[mBEEF] rhombohedral KO2Tl [R-3m, no. 166], (11-20) face, 5.2 Å thin film: theoretical smallest direct gap = 2.034 eV
[sX-LDA] trigonal AlF6LiRb2 [P-3m1, no. 164], (11-20) face, 8.8 Å thin film: theoretical smallest direct gap = 7.862 eV
[HSE06 hybrid DFT] tetragonal AlCu2InTe4 [I-42m, no. 121], (100) face, 6.1 Å thin film: theoretical smallest direct gap = 1.838 eV
[HISS] LiTlCl4 [C2/m], sheet, 1 layer: theoretical smallest direct gap = 4.160 eV
[HSE06+D3(BJ)] monoclinic Hf2STe3 [C2/m, no. 12], free-standing 2D crystal, layer count 1: theoretical smallest direct gap = 0.304 eV
[HSE06+D3] rhombohedral Cl2HLa [R3m, no. 160], free-standing 2D crystal, 2 layers thick: theoretical smallest direct gap = 5.911 eV
[MS-PBEl] trigonal IKO6Pt [P312, no. 149]: theoretical smallest direct gap = 2.599 eV
[HSE06 hybrid DFT] monoclinic BaScTe3 [C2/m, no. 12], (110) face, 11.0 Å thin film: theoretical smallest direct gap = 1.857 eV
[r²SCAN+rVV10] orthorhombic Ca2O4Sn [Pbam, no. 55], (100) face, 11.5 Å thin film: theoretical smallest direct gap = 2.163 eV; vs observed: bulk Ca2O4Sn (Pbam): band gap 5.05 eV
[HSE06 hybrid DFT] low cristobalite (O2Si), (001) face, 8.8 Å thin film: theoretical smallest direct gap = 5.477 eV; vs observed: bulk O2Si (P42/mnm): optical gap 8.75 eV (single crystal, 290 K, optical absorption threshold)
[HSEsol] rhombohedral SSb2Se2 [R-3m, no. 166]: theoretical smallest direct gap = 0.306 eV; vs observed: SSb2Se2 (alloy, Pnma): band gap 1.25 eV (nanostructure, optical absorption)
[HISS+SOC] orthorhombic Pb4Se3Te [Imm2, no. 44], (100) face, 9.3 Å thin film: theoretical smallest direct gap = 0.414 eV